DFT results

r²SCAN gives Pb2BaTl2Te4 (C2/m, monoclinic) (remark: doubtful: it includes the strain energy of another functional's geometry) an enthalpy of formation of -0.69 eV/atom. r²SCAN predicts that CuMnZr2 (Immm, orthorhombic) (+3% biaxial strain in the (001) plane, other dimensions held) has a mean density of states in a window of roughly ±0.4 eV centred on EF of 0.835 states/eV per atom, a strain energy of 27.33 meV atom⁻¹ and a mean in-plane stress σ∥ (positive = tensile) of 8.402 GPa. mTASK gives BaZn2Si2O7 (Cmcm) a hole effective mass mh* harmonically averaged over directions of 2.479 m_0. vdW-DF-C09 gives AlBa6SbAs (P-6, hexagonal) a mean density of states in a window of roughly ±0.2 eV centred on EF of 0.784 states/eV per atom. r2SCAN+rVV10 predicts that WNb2TaTe8 (Imm2, orthorhombic) has a density of 8.154 g/cm3, an average nearest-neighbor distance ⟨dNN⟩ of 2.769 Å, a cell parameter a of 3.668 Å, a b-axis length of 27.49 Å, a unit cell dimension c of 6.347 Å and a Te-site bond length averaged over the 3 nearest neighbours of 2.782 Å. r2SCAN+rVV10+SOC predicts that C8H8Br4 (P2_1/c, monoclinic) has a calculated Eg^dir of 3.542 eV. PET-OMat-S (machine-learned potential) gives CoW5 (Cmmm, orthorhombic) (-0.75% uniaxial strain along [100]) a strain energy of 0.760 meV atom⁻¹ and a σ (uniaxial, tension positive) of -2.081 GPa. MACE-MPA-0 (machine-learned potential) gives Sr5O4Se (C2/m, monoclinic) a frequency of the lowest Γ-point optical mode (negative values denote imaginary frequencies) of 60.08 1/cm. AM05 predicts that Ru3YB2 (P6/mmm, hexagonal) has a calculated bandgap energy of 0.00 eV. Experimentally, it has a band gap of 0 eV (a metal, no gap). SOGGA gives MgBi2O6 (Cmmm) a total energy with respect to the P42/mnm-ordered phase of 51.25 meV atom⁻¹. PBEsol+SOC gives Al6In2Mn (P-62c, hexagonal) a calculated bandgap energy of 0.00 eV. r²SCAN predicts that Ru3NbO8 (C2/m, monoclinic) (at 5 GPa) has a mean density of states in a window of roughly ±0.4 eV centred on EF of 0.636 states/eV per atom.